DFT results

| Formula | Symmetry | Case | Method | Remark | Result | experimental value |
|---|---|---|---|---|---|---|
| monoclinic CaSrN₂(100) surface | C2/m, #12 | - | r²SCAN | - | surface energy 0.64 J/m2 | - |
| Tl2CdSnTe4 | I-42m | - | HSE06 with spin-orbit coupling where it matters, averaged at 300 K, over all directions | - | mean hole mass in HSE06 0.40 mₑ | - |
| orthorhombic Zn₃CdSe₄(110) surface | Pmn2₁, #31 | - | r2SCAN+rVV10 | - | surface energy 0.48 J/m2 | - |
| cubic IrLaSi | P2₁3, #198 | - | r²SCAN | - | energy of formation -1.10 eV/atom | - |
| tetragonal calcium hydride iodide(001) surface | P4/nmm, #129 | - | r2SCAN+rVV10 | - | surface energy 0.12 J/m2 | - |
| triclinic Fe₂GeO₅ | P-1, #2 | - | r2SCAN+U | - | density 4.95 g/cm³; energy above competing phases 28 meV/atom | - |
| tetragonal GaNaTe₂ | I4/mcm, #140 | - | an optimally tuned hybrid (PBE-based) | - | tuned share of exact exchange at short range 31.2 %; spread of the Wannier function that it's tuned on 2.96 Å² | - |
| orthorhombic IrMn₂ | Cmcm, #63 | - | r²SCAN | - | density 12.10 g/cm³; energy above competing phases -9 meV/atom; cohesive energy 4.94 eV/atom; states at Fermi level 0.45 per eV per atom | - |
| baddeleyite (zirconia) | - | hydrogen in an interstitial position (Hᵢ) | r²SCAN | - | volume that one added H atom takes up 2.3 Å³; change of the cell's net moment with one H atom added 0.00 μB | - |
| Ca12MnV7O32 | P1 | - | r²SCAN | - | energy of formation -3.02 eV/atom | - |
| Ge2SiSe6 | C2/c | Fe on Si's site | r2SCAN+rVV10, against HSE06's band edges | - | defect's donor level, below the conduction-band bottom 1.80 eV; defect's acceptor level, above the valence-band top 0.65 eV; defect's deepest level, from the nearer band edge 0.65 eV | - |
| elpasolite dipotassium sodium hexafluoroaluminate | - | - | r2SCAN (on a learned potential's structures, which DFT didn't relax again where its forces were small, with any size correction from that potential's own relaxations) | - | migration barrier for F by vacancies in all three directions 1.077 eV | - |
| orthorhombic Bi₄O₄Te₃ | Amm2, #38 | - | r²SCAN | - | net moment 0.00 μB/atom | - |
| cubic RhFeNb₆ | Pm-3, #200 | - | r2SCAN+rVV10 | - | energy of formation -0.15 eV/atom | - |
| orthorhombic TaSr₂Na₃O₆ | Fddd, #70 | - | r²SCAN | - | energy of formation -2.65 eV/atom | - |
| Zr5N2 | C2/c | (112) surface | r2SCAN+rVV10 | - | surface energy 2.10 J/m2 | - |
| monoclinic Ra₄Ge₂O | P2₁/m, #11 | - | r²SCAN | - | shear modulus 7 GPa; Young's modulus 18 GPa | - |
| rhombohedral Zr₃N₂ | R-3c, #167 | - | r²SCAN | - | density 6.93 g/cm³; cohesive energy 6.91 eV/atom; states at Fermi level 0.38 per eV per atom | - |
| SrCaS2 | P4/mmm | - | DD-r2SCANH with spin-orbit coupling | - | excess of the least direct gap over the band gap by DD-r2SCANH 0.00 eV | - |
| tetragonal rubidium hydrosulfide(121) surface | I4/m, #87 | - | r2SCAN+rVV10 | - | surface energy 0.28 J/m2 | - |
| cubic Ga₄SbAs₃ | P-43m, #215 | - | the study of doping limits (r2SCAN+rVV10, against HSE06's band edges) | - | n-type doping limit below the conduction-band bottom -0.52 eV; p-type doping limit above the valence-band top -0.85 eV; lower doping limit -0.85 eV | - |
| monoclinic wolframite scandium niobate | - | arsenic in an interstitial position (Asᵢ) | r²SCAN | with one Nb atom pushed out of its site, with the framework broken | binding energy of one added As atom -6.03 eV | - |
| cubic Y2O3 | Ia-3 | - | r2SCAN+rVV10 | - | density 5.06 g/cm³; cohesive energy 7.37 eV/atom | density = 5.01 g/cm³ (theoretical density), cohesive energy = 7.27 eV per atom (cubic, atomization enthalpy at 298 K, thermochemical cycle) |
| rhombohedral SnIn₂ZnO₆ | R3, #146 | - | r2SCAN (on a learned potential's structures, which DFT didn't relax again where its forces were small, with any size correction from that potential's own relaxations) | - | migration barrier for O by vacancies in all three directions 1.12 eV | - |
| hexagonal Ti₄N₃S | P6₃/mmc, #194 | NM calculation | r²SCAN | - | density 5.15 g/cm³; cohesive energy 6.33 eV/atom; states at Fermi level 0.385 per eV per atom | - |
| hexagonal Al₃Ni₂Ba | P6/mmm, #191 | - | r²SCAN | - | net moment 0.00 μB/atom | - |
| SrGeO3 | P-1 | - | HSE06 | - | volume 15.3 Å³/atom | SrGeO3 (C2/c): volume = 15.91 Å³/atom (293 K, diffraction) |
| rhombohedral cadmium cyanamide | R-3m, #166 | - | G0W0 from r2SCAN, before the exciton | - | theoretical band gap by G0W0, before the exciton 4.14 eV | - |
| trigonal AlGa₇N₈ | P3m1, #156 | - | r2SCAN+rVV10 | - | volume 11.2 Å³/atom | - |
| monoclinic K₃SbO₄ | P2/c, #13 | - | HSE06 | - | theoretical least direct gap 3.85 eV; theoretical band gap with spin-orbit coupling 3.73 eV | - |
| CrZr2O6 | P-1 | (100) surface | r2SCAN+U+rVV10 | - | surface energy 0.73 J/m2 | - |
| monoclinic ZrZnCuTe₃(10-1) surface | C2/m, #12 | - | r²SCAN | - | work function 4.06 eV | - |